DFT results

Q: What does HSE06 give for cubic RbLiSn2 (Fd-3m, cubic)?
A: The calculated band gap is 0.57 eV.

Q: What does r2SCAN+U give for orthorhombic MnFeSiO4 (Pnma, orthorhombic)?
A: The V/N is 11.4 Å3/atom.

Q: What does r2SCAN give for rhombohedral Ba3Se2Cl2 (R-3m, rhombohedral)?
A: The V/N is 35.1 Å3/atom.

Q: What does r2SCAN give for NiAs-type IrSn?
A: The density ρ is 13.30 g cm⁻³, the energy relative to competing phases is -20 meV atom⁻¹, the cohesive energy of the solid is 5.45 eV/atom and the DOS at E_F is 0.37 per eV per atom.

Task: estimate the r2SCAN+rVV10 result for tetragonal CrOF (I4/m, tetragonal).
Answer: V/N 12.6 Å3/atom

Task: estimate the r2SCAN+U result for orthorhombic KMnGaF7 (Imma, orthorhombic).
Answer: E_form -2.93 eV/atom

Q: What does HSE06 give for rhombohedral Cs5Pb3F15 (R3m, rhombohedral)?
A: The calculated E_g^dir is 2.80 eV.

Q: What does a learned potential (on structures that it relaxed and DFT didn't) give for triclinic Na4SiO4 (P-1, triclinic) (ion: Na, by: vacancy, directions: 1)?
A: The diffusion barrier of sodium vacancies along the easiest route, computed with a machine-learning force field (MLFF) is 0.46 eV.

Q: What does PBEsol give for Rb2HfZr3O9 (R3m) (compare: mixture)?
A: The V_PBEsol is 15.26 Å3/atom and the PBEsol formation enthalpy ΔH_f at 0 K is -3.094 eV/atom.

Task: estimate the r2SCAN+rVV10 result for BaHgGeS4 (Ama2).
Answer: total magnetic moment per atom 0.00 μB per atom

Q: What does PBE give for monoclinic AgVO3 (C2/c, monoclinic)?
A: The V/N is 16.1 Å3/atom.
In the lab, it shows a volume of 14.08 Å³/atom (diffraction).

Q: What does r2SCAN+rVV10 give for monoclinic RbCrCl3 (C2/c, monoclinic)?
A: The V/N is 25.7 Å3/atom.

Q: What does PBE+U give for orthorhombic Na2CrO4?
A: The V/N is 14.4 Å3/atom.
When it is measured, the volume is 13.84 Å³/atom (diffraction).

Q: What does r2SCAN give for Rb2NaTlF6 (Fm-3m)?
A: The E_form is -2.67 eV/atom.

Q: What does HSEsol give for tetragonal NaAgC2 (P4/mmm, tetragonal)?
A: The calculated band gap is 1.83 eV.

Q: What does PBE give for LiGdO2 (P21/c)?
A: The largest site-resolved magnetic moment is 6.80 μ_B, the saturation magnetization is 0.00 T and the lowest energy among non-FM spin configurations, referenced to FM is -6 meV per magnetic atom.